DFT results

L12 LuAl3 (Pm-3m)
functional: DFT (LDA)
mean atomic volume: 17 A^3/atom

FeCuO4, sheet
functional: DFT-PBEsol
net magnetic moment μ: 0.4 Bohr magnetons per atom

hexagonal WVS2Se2 (P-6m2)
functional: PBE+D3(BJ)
mass density: 6.993 g/cm^3
mean nearest-neighbour (NN) spacing: 2.444 Å
cell parameter a: 3.218 Å
lattice constant c: 12.10 Å
V-site bond length averaged over the 6 nearest neighbours: 2.365 Å

tetragonal Sr2Rb5As3 (I4/mmm)
functional: MACE-MPA-0 (machine-learned potential)
mean atomic volume: 39 A^3/atom

α-PbO2-type TiO2, -1.5% biaxial strain parallel to (100)
functional: Buckingham (force field)
mean atomic volume: 10 A^3/atom
experiment: unstrained TiO2 (P42/mnm): volume = 10.39 Å³/atom (300 K, diffraction)

tetragonal CuNiTi (I4mm), -1% axial strain in the [110] direction
functional: vdW-DF2
average DOS within approximately ±0.2 eV of the Fermi level: 0.535 states/eV per atom
⟨v_F⟩: 3.321 10⁵ m/s
strain energy per atom: 0.854 meV/atom
stress along the uniaxial loading direction (positive for tension): -1.955 GPa

monoclinic Cu3TiO4 (P2/m)
functional: DFT-r2SCAN
cell parameter a: 5.456 Å
b-axis lattice constant: 2.960 Å
lattice constant c: 6.006 Å
mass density: 5.465 g/cm^3
mean nearest-neighbour (NN) spacing: 1.869 Å
β angle of the conventional unit cell: 108.6 deg

rhombohedral AlGaO3 (R3c), -0.75% biaxial strain parallel to (10-10)
functional: DFT-PBEsol
lattice constant c: 13.10 Å
mass density: 5.324 g/cm^3
mean nearest-neighbour (NN) spacing: 1.877 Å
shortest Al–neighbor distance in the first coordination shell: 1.864 Å
longest Al bond length in the first coordination shell: 1.972 Å
strain perpendicular to the (10-10) plane: 0.536 %

cubic NbCaO3 (Pm-3m), under an applied pressure of 20 GPa
functional: DFT-PBEsol
calculated band gap: 0.0 eV

RuNiCl6, sheet, +1% biaxial strain in its plane
functional: MACE-MPA-0 (machine-learned potential)
strain energy per atom: 1.058 meV/atom
mean in-plane 2D stress (positive = tensile): 0.394 N/m

cubic AlMn3Ir4 (Im-3m)
functional: DFT-r2SCAN
average DOS within approximately ±0.2 eV of the Fermi level: 0.616 states/eV per atom
near-E_F spin polarization: 98.83 %
maximum local spin moment: 3.624 μ_B

monoclinic Ga2CaC2 (P2/m)
functional: WC
mean atomic volume: 15 A^3/atom

tetragonal CuNaSe (P4/nmm)
functional: DFT-PBEsol
mean atomic volume: 18 A^3/atom
experiment: volume = 19.11 Å³/atom (diffraction)

tetragonal SnTiBa2O6 (P4/mmm), under an applied pressure of 4 GPa
functional: DFT-PBEsol
ΔV/V_0: -2.265 %

hexagonal CoTa (P-6m2)
functional: DFT (LDA)
mean atomic volume: 14 A^3/atom

monoclinic Ni3RuSi4 (Pm)
functional: SevenNet-l3i5 (machine-learned potential)
compression modulus: 176 GPa

ilmenite-type MgSnO3 (R-3)
functional: DFT-PBE
frequency of the lowest Γ-point optical mode (negative values denote imaginary frequencies): 147.6 cm-1

CrAsO4F (Pnma)
functional: PBE+U
maximum local spin moment: 2.180 μ_B

cubic Ge7C (P-43m)
functional: DFT-r2SCAN
frequency of the lowest Γ-point optical mode (negative values denote imaginary frequencies): 93.16 cm-1

tetragonal Al2NaKTe4 (I422)
functional: DFT-PBEsol
mean atomic volume: 30 A^3/atom

rock-salt TaC
functional: DFT-PBEsol
average DOS within approximately ±0.2 eV of the Fermi level: 0.308 states/eV per atom
⟨v_F⟩: 9.815 10⁵ m/s
G_H: 227.9 GPa
Young's modulus (Voigt–Reuss–Hill average): 560.6 GPa
single-crystal elastic constant C11: 770.0 GPa
single-crystal elastic constant C12: 134.1 GPa
experiment: shear modulus = 221 GPa, Young's modulus = 560 GPa, C11 = 595 GPa (B1, single crystal, ultrasonics), C12 = 150 GPa (B1, single crystal, neutron data)

tetragonal Cu3Co (P4/mmm)
functional: DFT-PBEsol
cell parameter a: 2.473 Å
lattice constant c: 7.314 Å
mass density: 9.262 g/cm^3
mean nearest-neighbour (NN) spacing: 2.473 Å

tetragonal ZrHfO4 (P4/mmm)
functional: HSE06@PBE
calculated E_g^dir: 5.301 eV

orthorhombic Ta2S5 (Pbam)
functional: RPBE
remark: doubtful: it includes the strain energy of another functional's geometry
energy relative to the C2/m phase: 25.43 meV/atom